Computed values

compound, space group, theory, C33 [GPa], C44 [GPa], C66 [GPa], observed
szomolnokite (FeSO4·H2O), C2/c, r2SCAN+U, 68.6, 24.3, 27.9, -
tetragonal tetraberyllium boride, P4/nmm, LAK, 330, 187, 117, -
monoclinic zirconium(IV) oxide, P21/c, r2SCAN+D3, 226, 91.1, 134, -
matlockite-type strontium chloride fluoride, -, MS2, 75.9, 28.8, 30.9, "C33 76.8 GPa (ultrasonic and Brillouin scattering), C44 28.7 GPa (ultrasonic and Brillouin scattering), C66 31.5 GPa (ultrasonic and Brillouin scattering)"
α-dilithium oxide, -, rev-vdW-DF2, 206, 59.4, 59.4, "C44 59 GPa (300 K, inelastic neutron scattering)"
zincblende zinc telluride, -, PBE0, 69.6, 32.5, 32.5, "C44 31.15 GPa (cubic, single crystal, 298 K)"
CsCl-type TmCd, Pm-3m, DFT-PBEsol, 88.9, 50.0, 50.0, -
mullite-type Bi2Ga4O9, -, revPBE+D3, 197, 61.4, 68.8, -
alpha-dititanium trioxide, -, RPBE, 288, 89.0, 85.5, -
cubic thallium manganese trichloride, -, PBE+U, 55.8, 14.0, 14.0, -
hexagonal Cs2W3O9(TeO3), P63, MS2, 43.1, 16.6, 47.2, -
beta-iron monoboride, Pnma, optB88-vdW, 496, 195, 180, -
MnV2O4, Fd-3m, MS2, 223, 68.7, 68.7, -
skutterudite rhodium triantimonide, -, r2SCAN0, 223, 62.1, 62.1, -
rocksalt ytterbium monoarsenide, -, rev-vdW-DF2, 157, 17.7, 17.7, "C44 47 GPa (NaCl structure, single crystal, Brillouin scattering)"
MnP-type nickel monosilicide, -, revPBE+D3, 242, 128, 153, -
orthorhombic calcium metagermanate perovskite, -, PBE+D3, 304, 116, 134, -
zincblende gallium monoarsenide, F-43m, revTPSS, 106, 54.0, 54.0, "C44 59.4 GPa (zincblende, single crystal, pure)"
cubic YGG, Ia-3d, BLYP, 238, 83.9, 83.9, "C44 95.52 GPa (garnet, single crystal)"
hexagonal CsTi3Bi5, P6/mmm, LAK, 19.4, 8.0, 22.4, -
smithsonite (zinc(II) carbonate), R-3c, AM05, 151, 39.3, 66.8, -
marcasite-type iron diselenide, Pnnm, vdW-DF3-opt2, 244, 72.3, 120, -
zirconium tin carbide MAX phase, -, BEEF-vdW, 233, 91.2, 80.8, -
α-silver gallate, R-3m, B3LYP, 409, 18.9, 71.8, -